{"compound": "cubic zinc selenide", "system": "at 4 GPa", "method": "PET-OMat-S (machine-learned potential)", "V/N [A^3/atom]": 22, "experiment": "ZnSe (F-43m) at ambient pressure: volume = 22.76 Å³/atom (diffraction)"}
{"compound": "zinc-blende aluminum phosphide", "method": "PET-OMat-S+D3(BJ) (machine-learned potential)", "V/N [A^3/atom]": 20}